[DFT-PBEsol] wurtzite beryllium monoxide, (10-10)-oriented surface, d_slab = 9.3 Å: valence band maximum below the vacuum level = 7.1 eV
[PBE+D3(BJ)] WMoSe4 [Pmma], sheet, 2 layers: valence band maximum below the vacuum level = 5.0 eV
[HSE06@PBE] wurtzite MgSe [P63mc], (10-10) surface, 7.3 Å film: valence band maximum below the vacuum level = 6.9 eV
[r²SCAN+D4] B2NP, (11-20)-oriented slab, thickness t ≈ 7 Å (ordered-cell indices), Sb substitution at the outermost P sites: valence band maximum below the vacuum level = 4.6 eV
[DFT-PBEsol] wurtzite zinc monoxide, (10-10)-oriented surface, d_slab = 5.6 Å: valence band maximum below the vacuum level = 5.9 eV; vs measured: ionisation energy 8 eV ((10-10) face)
[DFT-HSE06] Na3ClI2 [P-3m1], (11-20) surface, 8.8 Å film: valence band maximum below the vacuum level = 6.5 eV
[HSE06@PBE] β-InGaO3, (100)-oriented surface, d_slab = 19.4 Å: valence band maximum below the vacuum level = 8.0 eV
[DFT-PBE] silicon(IV) sulfide (SiS2), free-standing 2D crystal: valence band maximum below the vacuum level = 6.6 eV